In4Ga2P3As3 [Pmm2] by PET-MAD-S 1.6 (machine-learned potential) => volume 25.1 Å³ per atom
YLaAgCu [F4̄3m, no. 216] by LDA => volume 22.5 Å³ per atom
Ba₂CuAl₂ [R3̄m, no. 166] by r2SCAN => volume 32.9 Å³ per atom
Cr3Si-type Nb₃Sb, ε_biax = -1.2% in the (110) plane by HSE06 => volume 17.9 Å³ per atom; vs measured: unstrained Nb3Sb (Pm-3n): volume 18.24 Å³/atom (diffraction)
cubic BAs [F-43m], at 6 GPa by PBEsol => volume 13.0 Å³ per atom; vs measured: BAs (F-43m) at ambient pressure: volume 13.63 Å³/atom (diffraction)
CoAsO₄ [C2/m, no. 12], ε_biax = +2.4% in the (100) plane by r2SCAN+rVV10 => volume 10.5 Å³ per atom
BaAgInSn₂ [Imm2, no. 44] by PET-MAD-S 1.6 (machine-learned potential) => volume 28.8 Å³ per atom
FeCoNi₂ [P4/mmm, no. 123] by PBEsol => volume 10.6 Å³ per atom
InGa₂Sn [Fm3̄m, no. 225] by LAK => volume 24.8 Å³ per atom
NbSi₅C₆ [P3m1, no. 156] by PBEsol => volume 10.9 Å³ per atom
sulfurous anhydride [P2₁2₁2₁, no. 19], at 2 GPa by r2SCAN+D3(BJ) => volume 15.0 Å³ per atom; vs measured: SO2 (Aea2) at ambient pressure: volume 18.45 Å³/atom (143 K, diffraction)
CuNCO [Cmcm, no. 63] by vdW-DF2 (remark: doubtful: it relaxed to a cell whose proportions differ from the given one's by over 8%) => volume 14.7 Å³ per atom
VTi₂W₃ [P4/mmm, no. 123] by r2SCAN+SOC => volume 15.4 Å³ per atom
Sc₂AgGa [P4/mmm, no. 123] by SG4 => volume 19.0 Å³ per atom
CdBe5S4Te2 [P3m1] by SevenNet-0 (machine-learned potential) => volume 19.0 Å³ per atom
Ba₂ZrPbO₆ [Fm3̄m, no. 225], uniaxially strained by -1% along [111] by PET-MAD-S 1.6 (machine-learned potential) => volume 15.3 Å³ per atom